First-principles data

SCAN predicts that YFeO3 (P63/mmc) (+3% biaxial strain in the (0001) plane) (remark: not the ground state) has a net magnetic moment μ of 1.0 μB per atom.

PBE+U gives EuLiPb (P6<sub>3</sub>mc, no. 186) a net magnetic moment μ of 2.4 μB per atom.

LDA+U gives lambda-manganese(IV) oxide (ferromagnetic) a net magnetic moment μ of 1.0 μB per atom.

PBE+U predicts that MnNaO<sub>4</sub>Ru (P4<sub>3</sub>22, no. 95) has a net magnetic moment μ of 0.3 μB per atom.

DFT (PBE) predicts that AsMn<sub>2</sub>P (Pmn2<sub>1</sub>, no. 31) (under biaxial strain of -1.5% in the (001) plane) has a net magnetic moment μ of 0.7 μB per atom.

r²SCAN+D3(BJ)-ATM predicts that NbO<sub>6</sub>Ti<sub>2</sub> (P-3m1, no. 164) has a net magnetic moment μ of 0.1 μB per atom.

vdW-DF-cx predicts that MoS<sub>4</sub>V (P-6m2, no. 187) (under 2 GPa) has a net magnetic moment μ of 0.1 μB per atom.

revTPSS predicts that FeNa<sub>2</sub>O<sub>3</sub> (Cmc2<sub>1</sub>, no. 36) (under biaxial strain of +0.5% in the (001) plane) has a net magnetic moment μ of 0.0 μB per atom.

r2SCAN meta-GGA predicts that AlBa<sub>4</sub>FeNb<sub>2</sub>O<sub>12</sub> (Amm2, no. 38) (+1.5% [010] uniaxial strain) has a net magnetic moment μ of 0.3 μB per atom.

RPBE gives CoMgO<sub>6</sub>Ti<sub>2</sub> (R3, no. 146) (+3.6% [1-100] uniaxial strain) a net magnetic moment μ of 0.3 μB per atom.

DFT (PBEsol) predicts that CrMo<sub>3</sub>N<sub>4</sub> (C2/m, no. 12) (+1% [0001] uniaxial strain) has a net magnetic moment μ of 0.0 μB per atom.

DFT-LDA predicts that an atomically thin sheet of vanadium(IV) selenide (remark: doubtful) has a net magnetic moment μ of 0.0 μB per atom.

DFT (PBE) gives BaO<sub>9</sub>Ru<sub>3</sub>Sr<sub>2</sub> (P4/mmm, no. 123) a net magnetic moment μ of 0.3 μB per atom.

DFT (PBEsol) gives FeNi (Pmmn, no. 59) (under biaxial strain of +1% in the (001) plane) a net magnetic moment μ of 1.6 μB per atom. Experiment gives unstrained Fe0.5Ni0.5 (alloy, Fm-3m) a saturation moment per atom of 1.69 μB (experimental value quoted from Swartzendruber et al.).

vdW-DF-cx gives CoHfNiSi<sub>2</sub> (I-4m2, no. 119) a net magnetic moment μ of 0.0 μB per atom.

DFT (PBEsol) predicts that manganese monosulfide (I-4m2, no. 119) (under biaxial strain of -2.25% in the (001) plane) has a net magnetic moment μ of 0.0 μB per atom.

revPBE predicts that Al<sub>4</sub>CoNi<sub>2</sub>Pt (I4/mmm, no. 139) ((001) in-plane biaxial strain of -1.5%, no out-of-plane cell relaxation) has a net magnetic moment μ of 0.1 μB per atom.

DFT (PBE) predicts that Na2MnSnTe4 (Cm) (+5.4% shear strain between [010] and [100]) has a net magnetic moment μ of 0.4 μB per atom.

DFT (PBEsol) gives RuPtPdNi (Pmmm) (on the lattice of FePtPdNi) a net magnetic moment μ of 0.0 μB per atom.

PBE+U predicts that FeNa<sub>4</sub>O<sub>3</sub> (Cc, no. 9) has a net magnetic moment μ of 0.0 μB per atom.

revTPSS gives beta-cobalt monoaluminide a net magnetic moment μ of 0.0 μB per atom.

r2SCAN meta-GGA gives FeO<sub>6</sub>Ti<sub>2</sub>Zn (P1, no. 1) a net magnetic moment μ of 0.4 μB per atom.

DFT-LDA predicts that Fe<sub>7</sub>Ni (P-6m2, no. 187) (-3% [0001] uniaxial strain) has a net magnetic moment μ of 0.2 μB per atom.

DFT (PBEsol) gives Bi<sub>4</sub>CrMo (C2, no. 5) (+2% [001] uniaxial strain) a net magnetic moment μ of 0.0 μB per atom.